Simulation summary

At the DFT-HSE06 level, SrTe₂ (Pa3̄, #205) shows a calculated band gap of 2.51 eV. According to DFT-HSE06, Zn₃Al₂S₆ (R3, #146) has a calculated band gap of 3.77 eV. According to G0W0 with spin-orbit coupling, GeSiS₃ (P2₁/c, #14) has a calculated band gap of 3.31 eV. According to GW (G0W0@r2SCAN), ilmenite-type magnesium titanate (start: r²SCAN) has a calculated band gap of 5.92 eV. When it is measured, the band gap is 3.7 eV (geikielite). At the DD-RSH-CAM with spin-orbit coupling level, MgTeO₄ (P2/c, #13) shows a calculated band gap of 5.33 eV. According to DFT-HSE06, aluminum niobate (AlNbO₄) (I4₁md, #109) has a calculated band gap of 3.76 eV. According to DFT-r2SCAN, TaFeSi (Pnma, #62) has a calculated band gap of 0.00 eV. According to DFT-HSE06, ordered Hg₀.₈Cd₀.₂Te (I4̄m2, #119) has a calculated band gap of 0.23 eV. In experiments on Hg0.8Cd0.2Te (alloy, F-43m), the band gap is 0.16 eV (298 K, optical absorption). According to HSE06 with spin-orbit coupling, Zn₃BeSe₄ (I4̄2m, #121) has a calculated band gap of 2.90 eV. According to DFT-HSE06, SrZnCl₄ (I4₁/a, #88) has a calculated band gap of 5.89 eV. At the DFT-HSE06 level, ordered Mg₀.₈Hg₀.₂S (I4̄, #82) shows a calculated band gap of 3.48 eV. According to DFT-r2SCAN, Y3CoAl3 (C2/m) has a calculated band gap of 0.00 eV. At the r2SCAN+rVV10 level, EuY₂O₄ (Fd3̄m, #227) shows a calculated band gap of 0.72 eV. At the r2SCAN+rVV10 level, Cs₂NiAs₂ (Cmcm, #63) shows a calculated band gap of 0.54 eV. According to DFT-HSE06, brownmillerite Sr₂ScGaO₅ has a calculated band gap of 4.50 eV. At the DFT-HSE06 level, Gd₁₂BiTa₃O₂₈ (C2/m, #12) shows a calculated band gap of 3.69 eV. At the DFT-HSE06 level, RbSeS₄ (P1̄, #2) shows a calculated band gap of 1.78 eV. At the DD-RSH-CAM level, Ca₂BeN₂ (P2₁/c, #14) shows a calculated band gap of 3.44 eV. According to DFT-r2SCAN, NiCu5 (P-3m1) has a calculated band gap of 0.00 eV. According to HSE06+D3, indium monotelluride (InTe) (P6₃/mmc, #194) has a calculated band gap of 0.81 eV. Measurements on InTe (P63/mmc) find a band gap of 2.1 eV (film, 1 layer, scanning tunnelling spectroscopy). At the r2SCAN+rVV10 level, CuCd₂AlSe₄ (I4̄2m, #121) shows a calculated band gap of 0.95 eV. According to r2SCAN+rVV10, PbIn₂S₄ (Pnma, #62) has a calculated band gap of 1.74 eV. According to DFT-HSE06, rhombohedral Bi2Te3 (R-3m) has a calculated band gap of 0.87 eV. In experiments on it, the band gap is 0.15 eV (rhombohedral tetradymite, spectroscopy). According to r2SCANh, Zn16Se15S (Cm) has a calculated band gap of 2.56 eV. According to DFT-HSE06, MnSc₂O₄ (Fd3̄m, #227) has a calculated band gap of 4.48 eV. At the DFT-HSE06 level, CaPrCrO₄ (Cmc2₁, #36) (remark: 4f levels left out) shows a calculated band gap of 4.13 eV. According to HSE06 with spin-orbit coupling, Sb₁₄Te₁₃Se₈ (R3̄, #148) has a calculated band gap of 0.00 eV. According to DFT-r2SCAN, ordered MgSiAs₁.₅P₀.₅ (C2, #5) has a calculated band gap of 1.53 eV. At the DD-r2SCANH level, sinoite (disilicon dinitride oxide) shows a calculated band gap of 8.10 eV. At the r2SCAN+rVV10 level, thallium indium disulfide-III (P6₃/mmc, #194) shows a calculated band gap of 0.55 eV. Experimentally, TlInS2 (layered, C2/c) has a band gap of 2.28 eV (fundamental absorption edge). At the DFT-HSE06 level, CsTbS₂ (P6₃/mmc, #194) (remark: 4f levels left out) shows a calculated band gap of 3.07 eV. According to HSEsol, Pb₇CdSn₈Te₁₆ (Cm, #8) (no spin) has a calculated band gap of 0.08 eV.